{"formula": "Mo₅As₄", "sg": "I4/m, #87", "xc": "DFT-PBEsol", "average volume per atom [Å³ per atom]": 16.5}
{"formula": "HfTiC", "sg": "Cmmm, #65", "case": "(100) surface plane, 14.1 Å thin film", "xc": "DFT-PBE", "nearest-neighbor distance averaged over all atoms [angstrom]": 2.165, "geometric slab thickness excluding atomic radii [angstrom]": 13.18, "minimum interatomic distance [angstrom]": 2.048}
{"formula": "Hf₈AlGe₃", "sg": "P422, #89", "xc": "PET-OMat-S (machine-learned potential)", "average volume per atom [Å³ per atom]": 19.6}
{"formula": "PtHg2GaPb2", "sg": "R-3m", "case": "neutral Pt-on-Ga antisite, 24-atom cell, from the pure elements", "xc": "PET-OMat-S (machine-learned potential)", "defect formation energy [eV]": -0.24}
{"formula": "ZnIn₂S₄", "case": "atomically thin sheet", "xc": "HSEsol", "calculated electronic gap between occupied and empty levels [eV]": 0.168}
{"formula": "Mg₂CuAg₃", "sg": "R3̄m, #166", "xc": "PET-OMat-S (machine-learned potential)", "elastic-constant Debye temperature T_D [K]": 236.4}
{"formula": "ordered Hf₀.₅Ti₀.₅O₂", "sg": "P2₁2₁2, #18", "case": "(010) surface plane, 10.1 Å thin film", "xc": "rVV10", "VBM depth below vacuum [eV]": 6.87}
{"formula": "Na₃MnCPO₇", "sg": "P2₁/m, #11", "xc": "DFT-PBE", "remark": "doubtful", "hole effective mass m_h* harmonically averaged over directions [m_e]": 1.921}
{"formula": "SrS₂", "sg": "I4/mcm, #140", "case": "Br at the S position, substitution level 1/16", "measured": "SrS2 (C2/c): band gap = 2.47 eV (nanostructure, diffuse reflectance)", "xc": "DFT (LDA)", "remark": "doubtful", "calculated max. energy gap near E_F [eV]": 0.544}
{"formula": "MoSeTe", "sg": "P3m1", "case": "sheet, 2 layers", "xc": "rVV10", "remark": "doubtful", "E_vac − E_CBM [eV]": 3.63}
{"formula": "PtPdTe₂Se₂", "sg": "Pm, #6", "case": "neutral Pt-site vacancy, relative to the pure elements, supercell of 24 atoms", "xc": "DFT-PBE", "defect formation energy [eV]": 1.83}
{"formula": "Mg₂PtAg", "sg": "P4/mmm, #123", "case": "(110) surface plane, 8.8 Å thin film", "xc": "DFT-PBEsol", "surface energy per unit area [J m⁻²]": 1.15}
{"formula": "TaSe2", "case": "V substituting for Ta in a sheet, 1 in 12", "xc": "DFT-PBEsol", "substitutional energy [eV]": 0.26}
{"formula": "ordered W₀.₅Mo₀.₅Te₂", "sg": "P6̄m2, #187", "case": "Cl at the Te position (next to 3 Mo), substitution level 1/16", "xc": "MACE-MPA-0 (machine-learned potential)", "remark": "doubtful: it includes the strain energy of another functional's geometry", "substitutional energy [eV]": 0.02}
{"formula": "ordered Hg₀.₇₅Zn₀.₂₅Se₀.₅Te₀.₅", "sg": "Cm, #8", "case": "(010) surface plane, 6.6 Å thin film", "xc": "DFT-PBEsol", "E_vac − E_CBM [eV]": 4.25}
{"formula": "Ti₂VCN₂", "sg": "P3m1, #156", "case": "(112̄0) surface plane, 7.4 Å thin film", "xc": "DFT (LDA)", "density of states N(E) averaged over approximately E_F ± 0.2 eV [states/eV per atom]": 0.509}